Simulation summary

According to AM05, MgCdSSe in P6_3mc, hexagonal has a volume of 26 Å³/atom.
According to PBEsol, Cd2Sn2P3Sb in C2, monoclinic (+3% equibiaxial strain in (010)) (remark: without LO-TO splitting) has a highest zone-center phonon of 308 cm-1.
At the r²SCAN level, BaSrMg in F-43m, cubic (at the lattice parameters of BaSrIn) (remark: doubtful: two programs disagree under PBEsol) shows an electron-phonon coupling constant λ of 0.690.
At the PET-OMAD-S (machine-learned potential) level, TiNbW2N4 in Amm2, orthorhombic shows a lowest optical phonon at the zone centre (negative if imaginary) of 158.4 cm⁻¹.
At the HSE06 level, cobalt phosphoselenide (CoPSe) in P2_13, cubic shows a volume of 14 Å³/atom.
According to HSE06, Ba3SrHf4O12 in Amm2 (+1.2% biaxial strain in the (001) plane) has a calculated smallest direct gap of 5.265 eV.
According to r²SCAN, Nb5Ga in P2/m, monoclinic has a lowest optical phonon at the zone centre (negative if imaginary) of 100.1 cm⁻¹.
At the N12 level, SrCa3Ag6Ge2 in R3m, rhombohedral (remark: doubtful: it relaxed to a cell whose proportions differ from the given one's by over 8%) shows a formation energy of -0.2 eV/atom.
At the EAM (force field) level, Co2Al3 in P-3m1, trigonal shows a lowest optical phonon at the zone centre (negative if imaginary) of 104.2 cm⁻¹.
At the HSE06 level, orthorhombic magnesium silicon nitride in Pna2_1, orthorhombic (-0.8% equibiaxial strain in (001)) shows a calculated band gap of 5.7 eV. Experiment gives unstrained MgSiN2 (wurtzite-type superstructure, orthorhombic, Pna21) a band gap of 5.6 eV (powder, X-ray absorption and emission spectroscopy).
At the HSE06 level, In3GaAl2N6 in P3m1, trigonal shows a calculated band gap of 1.6 eV.
At the rSCAN level, BeMgSn2As4 in I-4, tetragonal shows a calculated band gap of 0.9 eV.
At the r²SCAN level, KAlSbH in R3m, rhombohedral (-2% equibiaxial strain in (0001)) shows an energy relative to the unstrained cell of 5.957 meV/atom and a mean in-plane stress, positive in tension of -1.887 GPa.
At the HSE06 level, rock-salt InP in Fm-3m (+1% biaxial strain in the (110) plane) shows a density of states within about 0.2 eV of the Fermi level of 0.445 states/eV per atom, a mean Fermi velocity of 7.642 10⁵ m/s, an energy relative to the unstrained cell of 1.633 meV/atom and a mean in-plane stress, positive in tension of 1.421 GPa.
According to r²SCAN, BeZnGe2As4 in I-42m (remark: without LO-TO splitting) has a highest zone-center phonon of 522 cm-1.
At the r²SCAN+D3(BJ)-ATM level, Ru2CuAl3 in Amm2, orthorhombic shows a volume of 13 Å³/atom.
At the PBEsol+D3(BJ) level, magnesium selenide (MgSe) in R3m, rhombohedral (+1% [1-100] uniaxial strain) shows a calculated smallest direct gap of 2.639 eV. In experiments on unstrained MgSe (zinc blende, F-43m), the band gap is 4.05 eV (300 K).
According to PBEsol, AlGaSe5 in I-4, tetragonal (P = 1 GPa) has a volume of 23 Å³/atom.
According to r²SCAN+D3(BJ), C11b molybdenum digermanide (+0.8% [001] uniaxial strain) has a volume of 15 Å³/atom. As measured, unstrained MoGe2 (Pnma) has a volume of 15.65 Å³/atom (diffraction).
At the r²SCAN level, Zn5SSe3Te in Imm2 (remark: doubtful) shows a hole mass (harmonic mean over directions) of 0.321 m_e.
According to r²SCAN, La2CaAl in P4/mmm, tetragonal has a volume of 35 Å³/atom.
At the PBEsol0 level, In3As2Sb in I-4m2, tetragonal (remark: doubtful: the run may have ended in a false, metastable or unconverged electronic or spin state) shows a calculated smallest direct gap of 0.348 eV.
At the SOGGA level, AgGeP in R3m shows a shear modulus (Hill average) of 25.89 GPa, a Young's modulus (Hill average) of 68.87 GPa, an elastic constant C11 of 110.4 GPa, an elastic constant C12 of 24.13 GPa and an elastic constant C13 of 29.28 GPa.
At the PBEsol level, Al2AsSb in I-42d shows a formation energy of -0.3 eV/atom.
According to MS1, Mg2TaO3 in P-3m1 has a volume of 10 Å³/atom.
At the HSE12+SOC level, WCu4Al3 in P4/mmm (remark: doubtful: it relaxed to a cell whose proportions differ from the given one's by over 8%) shows a density of states within about 0.2 eV of the Fermi level of 0.116 states/eV per atom.
According to LDA, CO2 in P42/mnm (at 6 GPa) has a lowest optical phonon at the zone centre (negative if imaginary) of 174.3 cm⁻¹.
According to MACE-MPA-0 (machine-learned potential), MgCd3OTe3 in Pm has a formation energy of -0.7 eV/atom.
At the SevenNet-l3i5 (machine-learned potential) level, TaNb3Ni2 in Fmm2, orthorhombic shows a formation energy of -0.2 eV/atom.
According to PBEsol, Gd3ScC in Pm-3m, cubic has an elastic constant C44 of 31.17 GPa, a largest spin moment on one atom of 7.046 μB, a Poisson's ratio (Hill average) of 0.279, a longitudinal speed of sound in a polycrystal of 3.785 km/s, a transverse speed of sound in a polycrystal of 2.095 km/s and an elastic Debye temperature of 238.9 K.
According to r²SCAN-L, Ti3Cu in Fm-3m (remark: doubtful: the cells may be in different spin or electronic states, so their differences needn't come from the stated change) has a magnetic moment of 0.7 μB/atom.
According to PBEsol, Mo3GeSi2 in P4/mmm, tetragonal (at the lattice parameters of Ru3GeSi2) has a calculated band gap of 0.0 eV.